vdW-DF2 gives Sr2AuZn in Amm2 (remark: doubtful: it relaxed to a cell whose proportions differ from the given one's by over 8%) a volume per atom of 33 Å^3/atom.
PET-MAD-S 1.6 (machine-learned potential) predicts that ordered Sc0.6Al0.4N in C2/m has a volume per atom of 10 Å^3/atom.
DFT (r2SCAN) predicts that Al2Te3 in I4_1md has a volume per atom of 36 Å^3/atom.
hybrid DFT (HSE06) predicts that eta-Mn3N2 (uniaxial [001] strain of -1.6%) has a volume per atom of 11 Å^3/atom.
hybrid DFT (HSE06) gives FeMnO3 in R3 a volume per atom of 10 Å^3/atom.
rVV10 predicts that stibnite-type Bi2S3 ((100) biaxial strain, ε = +0.75%) has a volume per atom of 26 Å^3/atom. When unstrained Bi2S3 (Pnma) is measured, the volume is 24.91 Å³/atom (diffraction).
AM05 gives Hg3SSe2 in P3m1 a volume per atom of 28 Å^3/atom.
SevenNet-l3i5 (machine-learned potential) gives Ni3W in P6_3/mmc a volume per atom of 12 Å^3/atom.
MACE-MPA-0 (machine-learned potential) predicts that Cr2Fe in Cmcm has a volume per atom of 12 Å^3/atom.
DFT (PBEsol) gives LuAgO in P4/nmm a volume per atom of 17 Å^3/atom.
DFT (r2SCAN) gives SbSiTa in P4/nmm a volume per atom of 18 Å^3/atom.
hybrid DFT (HSE06) gives Si4TaZr5 in P4/m a volume per atom of 18 Å^3/atom.
DFT (PBEsol) gives MgCdS2 in R3m (+1% uniaxial strain along [0001]) a volume per atom of 24 Å^3/atom.
DFT (r2SCAN) gives HfMo4Ta in P-3m1 a volume per atom of 17 Å^3/atom.
r2SCAN+D3(BJ) predicts that NbSSe3W in P3m1 has a volume per atom of 21 Å^3/atom.
optB88-vdW predicts that As2LuO8Sc in I-4m2 has a volume per atom of 12 Å^3/atom.